Relaxed structures from a DFT study of Na on Nb's site in LiNbO3 (R3c)

They can include metastable forms and reference structures, such as a clean host or a free molecule. Learned potentials proposed many of the starting structures, and made any amorphous part.

A periodic cell (Li16NaNb15O48), relaxed in DD-RSH-CAM with forces of up to 0.12 eV/Å left:
80
Lattice="-5.1376 -8.8986 0 -10.2753 0 0 -5.1376 -2.9662 -9.2559" pbc="T T T"
Nb -18.006 -10.342 -8.561
Nb -15.373 -5.92 -8.552
Nb -10.278 -5.893 -8.576
Nb -12.895 -10.39 -8.532
O -9.355 -10.434 -7.872
O -14.572 -4.515 -7.866
O -6.938 -2.86 -7.797
O -14.562 -10.573 -7.653
O -17.361 -8.82 -7.658
O -14.385 -7.263 -7.667
O -9.237 -7.183 -7.691
O -11.88 -6.203 -7.671
O -9.722 -4.393 -7.651
O -11.892 -2.771 -7.659
O -12.202 -8.899 -7.606
O -6.731 -6.122 -7.587
Li -10.235 -8.811 -7.245
Li -12.79 -4.505 -7.086
Li -15.427 -8.877 -6.986
Li -7.747 -4.398 -6.984
Na -5.197 -3.037 -6.66
Nb -7.694 -7.388 -6.277
Nb -10.332 -2.904 -6.253
Nb -12.86 -7.436 -6.247
O -8.781 -8.72 -5.377
O -13.427 -5.893 -5.367
O -11.427 -4.187 -5.352
O -16.076 -10.309 -5.341
O -13.883 -8.707 -5.346
O -11.229 -7.734 -5.337
O -16.4 -7.64 -5.327
O -8.359 -5.905 -5.334
O -6.269 -4.509 -5.311
O -8.751 -3.204 -5.338
O -13.886 -3.001 -5.091
Li -10.291 -5.824 -4.657
Li -7.654 -10.217 -4.602
Li -15.328 -5.93 -4.624
O -4.774 -2.664 -4.622
Li -7.965 -1.528 -4.501
Nb -15.424 -8.863 -3.919
Nb -10.167 -8.728 -3.877
Nb -12.783 -4.496 -3.851
Nb -7.776 -4.507 -3.876
O -11.823 -9.243 -3.168
O -9.444 -4.674 -3.057
O -4.202 -4.728 -3.081
O -7.115 -2.952 -3.125
O -9.261 -1.274 -3.066
O -6.749 -9.134 -3.029
O -14.828 -7.357 -3.041
O -9.595 -7.292 -2.998
O -11.829 -5.82 -3.025
O -12.245 -2.973 -2.955
O -4.067 -1.154 -2.984
O -6.793 -5.739 -2.929
Li -5.12 -2.969 -2.604
Li -12.847 -7.405 -2.267
Li -10.282 -2.923 -2.311
Li -7.658 -7.395 -2.207
Nb -5.139 -5.914 -1.591
Nb -7.697 -1.489 -1.64
Nb -2.572 -1.445 -1.567
Nb -10.285 -5.873 -1.542
O -13.414 -8.845 -0.812
O -8.366 -8.798 -0.772
O -11.275 -7.227 -0.755
O -13.753 -6.118 -0.788
O -8.698 -2.82 -0.833
O -6.156 -7.199 -0.716
O -8.667 -6.089 -0.704
O -10.95 -4.384 -0.713
O -5.739 -4.405 -0.71
O -3.57 -2.738 -0.691
O -11.215 -1.685 -0.712
O -6.092 -1.709 -0.73
Li -15.386 -8.863 -0.031
Li -10.322 -8.86 -0.03
Li -7.68 -4.439 -0.012
Li -2.592 -4.406 -0.015
